Simulation summary

Compound	Symmetry	System	Functional	Remark	Calculated energy gap [eV]	experimental value
BaCaTi2O6	#38	-	PBE+U	-	2.55	-
C (carbon)	#148	-	GW (G₀W₀@PBE)	-	4.61	C (phase not stated): band gap 5.4 eV
ScHfN2F	#187	-	MS2	-	0.00	-
Hf3GeO8	#47	-	r²SCAN	-	2.24	-
TaWSi2	#47	3 GPa	WC	-	0.00	-
MnI2 (manganous iodide)	#12	-	LDA	-	0.93	MnI2 (P-3m1): band gap 4.4 eV (film, 1 layer, scanning tunnelling microscopy and spectroscopy)
RuWO5	#107	-	vdW-DF-C09	-	0.00	-
Mg5Hg3S4Se4	#160	(0001)-plane biaxial strain: +3%	rSCAN	-	0.36	-
Mo3Re7	#156	10 GPa	PBEsol	-	0.00	-
cubic barium metatitanate	#221	-	AM05	-	1.73	band gap 3.41 eV (thermal gap from high-temperature equilibrium conductivity (above 600 C), conductivity minimum vs PO2)
trigonal tellurium	-	(10-10)-plane biaxial strain: +1.5%	PBE+D3(BJ)	-	0.00	unstrained Te (P3221): band gap 0.33 eV
TiNbCN	#8	(001)-plane biaxial strain: +1.5%	r²SCAN	-	0.00	-
Cd6S2SeTe3	#8	-	PBE0@PBE	-	2.07	-
Li2ClBr	#166	-	GW (G₀W₀@PBE)	-	7.36	-
Li2CaSiO4 (lithium calcium orthosilicate)	#121	7.5 GPa	PBE	-	5.97	-
Bi5AsSe3Te3	P3m1	-	HSE06	doubtful: the k-points may have missed a band edge, or a crossing of bands	0.41	-
Mg2Cl3Br	#187	-	HSE06+D4	-	4.20	-
rocksalt burnt lime	#225	-	HSE06	-	5.32	band gap 6.9 eV (direct, optical)
Zr2Ti3N5	#139	-	PBEsol	-	0.00	-
Cu2TiWO6	#146	6 GPa	MS2	-	0.98	-
InAlBi2	#156	constrained to the InGaBi2 lattice	HSE06	-	0.00	-
BaSrZrNbO6	#216	(110)-plane biaxial strain: +1.6%	PBEsol	-	0.00	-
Mg6ZnSe7	#166	-	r2SCAN+D3(BJ)-ATM	-	1.54	-
CaBe3O4	#190	-	revPBE	-	4.00	-
6H-carborundum	#186	(11-20)-plane biaxial strain: -2.4%	r2SCAN+D4	-	2.06	unstrained SiC (6H, P63mc): band gap 2.86 eV (298 K, indirect)
WRu3N4	#164	-	WC	-	0.00	-
FePt3	#123	-	PBEsol	-	0.00	-
ZrN	Fm-3m	at 10 GPa	revTPSS	-	0.00	ZrN (Fm-3m) at ambient pressure: band gap 0 eV (a metal, no gap)
2H-AuAlO2	#194	biaxially strained by +1% in the (0001) plane, cell otherwise fixed	PBEsol	-	0.66	-
K2SiO3 (potassium metasilicate)	#15	-	HSEsol	-	4.23	-
Mn6AlGaC2	P4/mmm	-	WC	-	0.00	-
Zr2SbN2	#139	2 GPa	LDA	-	0.00	-